Formula, Space group, System, Method, Remark, Result, lab value
zinc-blende ZnSe, F-43m, -, DFT-r2SCAN, -, atomic volume 22.7 Å³/atom, volume = 22.55 Å³/atom (diffraction)
monoclinic ZnSnSe₂, Pm, -, mBJ, -, electron effective mass 0.30 m_0, -
orthorhombic SiSn, Pmma, ε_biax = +1.5% in the (001) plane, DFT-PBE, -, atomic volume 28.2 Å³/atom, -
tetragonal Cs₂ClBr, P4/mmm, ε_biax = +3.6% in the (001) plane, DFT-PBEsol, -, lowest ω_opt(Γ) (< 0 if imaginary) 29.32 cm⁻¹, -
tetragonal PbSnTe₂, P4/mmm, +1.6% uniaxial strain parallel to [001], DFT-r2SCAN, -, strain energy per atom 2.866 meV/atom; longitudinal stress in uniaxial tension (+) or compression (−) 1.699 GPa, -
tetragonal Ba₂TaTiO₆, P4/mmm, -, optB88-vdW, -, heat of formation -3.50 eV atom⁻¹, -
hexagonal SnGe₃, P6̄m2, ε_biax = -1% in the (0001) plane, B3PW91, doubtful, computed E_gap 0.34 eV, -
CoCrCl₆, -, "freestanding sheet, uniaxial strain of +1% parallel to the shortest primitive vector", DFT (LDA), -, computed E_gap 0.90 eV, -
In₃GaSe₃S, -, "freestanding sheet, isotropic in-plane strain of -1.5%", DFT-PBEsol, -, lowest ω_opt(Γ) (< 0 if imaginary) 41.41 cm⁻¹, -
In6P5As, P-4m2, -, GFN1-xTB (tight binding), -, atomic volume 26.8 Å³/atom, -
orthorhombic Hf₄ZrN₅, Immm, -, MS2, -, electronic density of states near the Fermi level (within about 0.2 eV) 0.284 states/eV per atom, -
WMoTeSe3, P1, +1% uniaxial strain along [001], rVV10, doubtful: it relaxed to a cell whose proportions differ from the given one's by over 8%, atomic volume 22.8 Å³/atom, -
TaSnS₃Se, -, "freestanding sheet, isotropic in-plane strain of +2%", rSCAN, -, electronic density of states near the Fermi level (within about 0.2 eV) 0.335 states/eV per atom, -
CuGaSTe, R3m, +2% uniaxial strain along [0001], DFT-PBEsol, doubtful; without LO-TO splitting, highest Γ-point phonon frequency 359 cm⁻¹, -
hexagonal Mn₂P, P6̄2m, spin polarization neglected, DFT-r2SCAN, doubtful: it includes the strain energy of another functional's geometry, energy difference ΔE with respect to the ferromagnetically initialised state 602.0 meV per Mn atom, -
tetragonal Pb₃Si₇, I4̄m2, -, PET-OMat-S (machine-learned potential), -, atomic volume 25.8 Å³/atom, -
SiGeC2, P-6m2, "-2.25% biaxial strain in the (10-10) plane, other dimensions held", DFT-HSE06, -, computed E_gap 2.01 eV, -
orthorhombic AuAg₃In₃Ga, Amm2, ε_biax = -3% in the (010) plane, DFT-PBE, -, atomic volume 20.3 Å³/atom, -
C16 Zr₂Rh, -, -, optB88-vdW, -, electronic density of states near the Fermi level (within about 0.2 eV) 1.377 states/eV per atom, -
orthorhombic Co₃Ir, Pmm2, ε_biax = +3% in the (001) plane, DFT-PBE, -, longest center-to-vertex distance in the Co coordination polyhedron 2.688 Å; out-of-plane strain ε⊥ for the (001) orientation -2.094 %, -
Cu3Al, Pmmn, -3% biaxial strain in the (001) plane, PET-OMat-S (machine-learned potential), -, atomic volume 11.9 Å³/atom, -
HfSnS2Se2, P3m1, -, HSE06@PBE, -, computed smallest valence-to-conduction band gap at the same k-point 2.120 eV, -
rhombohedral SnSb₂O₆, R3, +0.5% uniaxial strain parallel to [112̄0], MACE-MPA-0+D3(BJ) (machine-learned potential), -, atomic volume 15.0 Å³/atom, -
LiI, Fm-3m, -, PBE+D3(BJ), -, modulus of rigidity (Hill average) 17.06 GPa; Hill-averaged Young's modulus 41.70 GPa; elastic tensor component C11 47.81 GPa; elastic tensor component C12 13.66 GPa; elastic tensor component C44 17.04 GPa, "shear modulus = 10.89 GPa (NaCl structure, polycrystal, 298 K, Voigt-Reuss-Hill average of single-crystal constants, from single-crystal elastic constants), Young's modulus = 27.45 GPa (NaCl structure, polycrystal, 298 K, Voigt-Reuss-Hill average of single-crystal constants, from single-crystal elastic constants), C11 = 29.2 GPa (an adiabatic constant, at room temperature), C12 = 14.3 GPa (an adiabatic constant, at room temperature), C44 = 13.5 GPa (single crystal, 298 K)"